* scheelite-type AgReO4, (001)-oriented surface, 8.5 Å film: SevenNet-0 (machine-learned potential) surface energy 0.15 J/m²
* hcp Ni (P63/mmc), (0001) surface, 15.9 Å film: PBE magnetic moment 0.64 μB per atom
* ordered Ge0.125Si0.875 (R3m), neutral interstitial hydrogen, 32-atom cell, Ge-rich: PBEsol (remark: doubtful: it includes the strain energy of another functional's geometry) formation energy 1.44 eV
* TaWGe2Si2 (C2/m), (100) surface, 16.4 Å film: PBE density of states within about 0.2 eV of the Fermi level 0.494 states/eV per atom
* ordered Cd0.5Mg0.5Ga2O4 (F-43m): SevenNet-0 (machine-learned potential) formation energy -1.90 eV per atom
* Ti2N2O (Cmc21), (010)-oriented surface, 12.0 Å film: WC (remark: doubtful: it includes the strain energy of another functional's geometry) surface energy 1.45 J/m²
* Ta3CN2 (Amm2), (010)-oriented surface, 4.6 Å film: LDA (remark: doubtful: it includes the strain energy of another functional's geometry) surface energy 3.75 J/m²
* orthorhombic GeS (Pnma), sheet, 1 layer: HSE06@PBE electron affinity 3.03 eV; vs expt.: GeS (Pnma): electron affinity = 4.11 eV (photoemission ionisation energy minus band gap)